DFT results

At the LDA level, monoclinic GeSiN2O [Cm] (+2% uniaxial strain parallel to [010]) shows an electron band mass of 0.58 mₑ.
At the PBE+U level, triclinic BiMnPtO5 [P-1] shows a V/N of 14 Å³ per atom.
According to SevenNet-0 (machine-learned potential), orthorhombic PdNiGe2 [Pmn21] (remark: without LO-TO splitting) has a highest optical phonon frequency at Γ of 229 cm⁻¹.
According to vdW-DF-C09, InGa3O6 [Cm] (+3.6% biaxial strain in the (100) plane) (remark: doubtful) has a reciprocal of the direction-averaged inverse hole effective mass of 0.568 mₑ.
According to r²SCAN, CoHf3O4F6 [Fm-3m] has a net magnetization of 0.0 μ_B/atom.
At the PBE+D3(BJ) level, triclinic YTaBr7Cl [P1] (ε_biax = +1.2% in the (100) plane) shows a V/N of 33 Å³ per atom.
According to PBE, CuO [P42/mmc] (+2% biaxial strain in the (001) plane) has an out-of-plane strain ε⊥ for the (001) orientation of -1.415 %.
According to r²SCAN, Zn8S5Se3 [P3m1] (+2% biaxial strain in the (0001) plane, other dimensions held) has a mean nearest-neighbour (NN) spacing of 2.381 Å, a distance from zinc to the closest atom in its first coordination shell of 2.346 Å and a maximum distance from Zn to its first-shell neighbors of 2.477 Å.
At the PBE level, tetragonal HfZrSe4 [I-4m2] shows a V/N of 27 Å³ per atom.
According to PET-MAD-S 1.6 (machine-learned potential), triclinic LuAgSb4O12 [P-1] has a lowest Γ-point phonon frequency excluding acoustic modes (imaginary reported as negative) of 52.85 cm⁻¹.
In the lab, CdTe (F-43m) shows a volume of 34.01 Å³/atom (diffraction). At the r²SCAN level, hexagonal cadmium(II) telluride shows a V/N of 35 Å³ per atom.
According to EAM (force field), tetragonal AgNiCu2 [P4mm] has an incompressibility of 113 GPa.
At the PBE level, tetragonal ZrRuSi2 [P4/mmm] shows a ρ of 6.749 g/cm³, a mean nearest-neighbour (NN) spacing of 2.767 Å, a lattice parameter a of 3.998 Å, a unit-cell parameter c of 3.825 Å and an avg. NN distance at the Ru site (12 neighbors) of 2.787 Å.
At the LDA level, fresnoite (Ba2TiSi2O8) (remark: doubtful) shows an electron band mass of 2.65 mₑ.
According to HSE06, LiCaCrF6 [P-31c] has a net magnetization of 0.3 μ_B/atom.
At the AM05 level, monoclinic AgHgBiS3 [Cc] shows a calculated min. direct gap of 1.325 eV.
According to PET-MAD-S 1.6+D3(BJ) (machine-learned potential), trigonal HfZrTi2S8 [P3m1] (ε_biax = +3% in the (0001) plane) has an E(ε) − E(0) of 18.36 meV per atom and an average in-plane stress (tensile positive) of 4.434 GPa.
At the PET-OMat-S (machine-learned potential) level, t-zirconium oxide (uniaxial [001] strain of +3%, laterally clamped) shows an E(ε) − E(0) of 7.385 meV per atom and a uniaxial tensile stress (negative in compression) of 6.371 GPa.
At the MS2 level, hexagonal MoFeB [P-62m] (remark: doubtful: it includes the strain energy of another functional's geometry) shows a ΔHf of -0.4 eV/atom.
At the PBEsol level, rhombohedral RuCoSi2Sb2 [R3m] (ε_biax = -1% in the (0001) plane) shows an out-of-plane strain ε⊥ for the (0001) orientation of 1.918 %.
In experiments on CoBr2 (P-3m1), the ordered moment is 2.8 μB (hexagonal, for Co, neutron diffraction). At the PBEsol level, CdI2-type cobalt dibromide shows a maximum local spin moment of 2.388 μ_B.
At the r²SCAN level, Zn2HfSiO6 [R3] (remark: doubtful: it includes the strain energy of another functional's geometry) shows a ΔHf of -2.5 eV/atom.
In the lab, Ag2S (P21/c) shows a volume of 17.97 Å³/atom (diffraction). According to r²SCAN, Ag2S [Cmcm] (started as Cmc21) has a V/N of 20 Å³ per atom.
According to optB88-vdW, cubic TiSiO4 (titanium orthosilicate) [F-43m] (remark: doubtful) has an electron band mass of 3.66 mₑ.